First-principles data

- PdNi2 (space group #164): DFT (PBE) lowest optical phonon frequency at Γ (imaginary shown as negative) 92.34 cm⁻¹
- SnSi5Ge5C (space group #6): DFT-LDA DOS near E_F (about ±0.4 eV) 0.123 states/eV per atom
- ThRu2Ge2(100) surface (space group #139), 8.5 Å film: r2SCAN+D3(BJ)+SOC (remark: doubtful: it includes the strain energy of another functional's geometry) γ_surf 2.26 J/m^2
- YInO3 (space group #6): DFT (PBEsol) average volume per atom 12.8 A^3/atom; vs expt.: YInO3 (P63cm): volume = 13.86 Å³/atom (diffraction)
- ordered AlP0.25As0.75 (space group #38), neutral aluminum vacancy (next to 2 As and 2 P), 32-atom cell: DFT (PBEsol) avg. 1NN radial relaxation around the defect (+ outward, − inward) -0.109 Å, largest displacement magnitude among host-lattice atoms 0.263 Å
- TiNiSi4(11-20) surface (space group #166), 3.6 Å film: DFT (PBEsol) mean nearest-neighbour distance 2.300 Å, height difference between the highest and lowest nuclei in the film 2.116 Å, shortest interatomic distance d_min 2.236 Å
- Cs2ZrBr3I3 (space group #160), neutral cesium vacancy (site 2 of 2), 36-atom cell: r2SCAN meta-GGA avg. 1NN radial relaxation around the defect (+ outward, − inward) 0.050 Å, largest displacement magnitude among host-lattice atoms 0.114 Å
- NbWC2 (space group P4/mmm), (110) surface, 4.4 Å film: DFT (PBE) DOS near E_F (about ±0.2 eV) 0.551 states/eV per atom
- hexagonal Na3Bi(0001) surface (space group #194), 11.2 Å film: DFT-LDA vacuum work function 4.00 eV
- Ba2LaSbO6 (space group #148), phosphorus substitutional on oxygen, 1 in 24: DFT (PBE) total spin moment m_s of the cell 1 μ_B, largest single-site spin moment (m_max) 0.337 μ_B
- Ba2SnRuO6 (space group #123): DFT (PBEsol) magnetic moment 0.10 μ_B/atom
- Y3InO6 (space group #7): MACE-MPA-0 (machine-learned potential) average volume per atom 14.1 A^3/atom
- ordered Sn0.4Ge0.6Se0.4Te0.6(010) surface (space group #8), 4.2 Å film: DFT (PBEsol) mean nearest-neighbour distance 2.712 Å, height difference between the highest and lowest nuclei in the film 2.382 Å, shortest interatomic distance d_min 2.560 Å
- ilmenite-type MgSnO3(0001) surface, 19.0 Å film: DFT (PBE) conduction band minimum below the vacuum level 3.40 eV
- ordered Sr0.5Ca1.5HgSn (space group #115): DFT (PBE) average volume per atom 29.7 A^3/atom
- TaVWSi6 (space group I4mm), (110) surface, 9.0 Å film: DFT (PBEsol) mean nearest-neighbour distance 2.537 Å, height difference between the highest and lowest nuclei in the film 7.021 Å, shortest interatomic distance d_min 2.424 Å